First-principles data

Sc2HfGa5 (I4mm) by PBEsol → volume 17.5 Å³ per atom
ordered ZnSe0.25Te0.75 (R3m) by HISS → computed smallest direct gap 1.953 eV, hole mass (harmonic mean over directions) 0.267 m_e
ordered Cd0.8Mg0.2S (I-4m2) by SevenNet-l3i5 (machine-learned potential) → lowest optical phonon at the zone centre (negative if imaginary) 40.10 cm⁻¹
Lu2BiTe (C2/m) by r2SCAN → density of states within about 0.4 eV of the Fermi level 0.404 states/eV per atom, highest zone-centre vibration of the computed cell 137.2 cm⁻¹
MgZrFe4 (F-43m) by r2SCAN+rVV10 → spin polarisation near the Fermi level -65.82 %, largest spin moment on one atom 2.455 μB
MoVTe4 (P-6m2) by HSE06 (remark: doubtful: it includes the strain energy of another functional's geometry) → formation energy -0.39 eV per atom
Co5Li (P4/mmm) by PBEsol → magnetic moment 1.30 μB per atom
BeZn3Hg2S5Se (Cm) by PET-MAD-S 1.6 (machine-learned potential) → volume 21.1 Å³ per atom
ordered Hf0.5Zr0.5Cu (P4mm) by rev-vdW-DF2 → computed band gap 0.00 eV
NiPtO3 (R-3) by CHGNet 0.3.0 (machine-learned potential) (remark: without LO-TO splitting) → highest zone-center phonon 475 cm⁻¹
ScIn2AuO6 (P-1) by PBEsol → mean electronic relative permittivity 5.998, long-wavelength refractive index (mean over directions) 2.449
LiAg4F5 (I4/m) by SevenNet-l3i5 (machine-learned potential) (remark: without LO-TO splitting) → highest zone-center phonon 332 cm⁻¹
AlBiO3 (C2/m), (001) biaxial strain, ε = -1% by PBEsol (remark: without LO-TO splitting) → highest zone-center phonon 641 cm⁻¹
stannite-type Cu2HgSiTe4, (110) biaxial strain, ε = +3% by r2SCAN → strain normal to the (110) plane -2.082 %
ZrCoNiZn (F-43m) by MACE-MPA-0 (machine-learned potential) → lowest optical phonon at the zone centre (negative if imaginary) 164.9 cm⁻¹
Rb2PbZnF6 (Fm-3m) by r2SCAN → formation energy -2.76 eV per atom
NbCo2 (Immm) by PBEsol → volume 12.5 Å³ per atom; vs lab value: NbCo2 (Fd-3m): volume 12.95 Å³/atom (diffraction)
AuCuInGaTeSe3 (P1) by PBEsol → shear modulus (Hill average) 20.30 GPa, Young's modulus (Hill average) 54.83 GPa, highest zone-centre vibration of the computed cell 232.0 cm⁻¹, energy of mixing from AuCuInGaTe4 and AuCuInGaSe4 in the I-4 structure 8.628 meV/atom, Poisson's ratio (Hill average) 0.350, longitudinal speed of sound in a polycrystal 3.647 km/s
ordered Hf0.25Ti0.75N (Pm-3m) by r2SCAN → density of states within about 0.2 eV of the Fermi level 0.427 states/eV per atom
Be2Zn2Te3Se (Pm) by evGW@r2SCAN → computed band gap 2.87 eV
Sr2Bi2O7 (Imma), -0.8% uniaxial strain along [001] by CHGNet 0.3.0 (machine-learned potential) → energy relative to the unstrained cell 0.389 meV/atom, uniaxial stress, positive in tension -0.988 GPa
TiRh5 (Cmmm) by MACE-MPA-0 (machine-learned potential) → volume 14.2 Å³ per atom
TaV2 (I4/mmm), using the ZrV2 cell parameters by r2SCAN+SOC → computed band gap 0.00 eV; vs lab value: unstrained TaV2 (C-15, Fd-3m): band gap 0 eV (a metal, no gap)
ScNi3Al4 (Im-3m) by vdW-DF-C09 (remark: doubtful: it includes the strain energy of another functional's geometry) → formation energy -0.31 eV per atom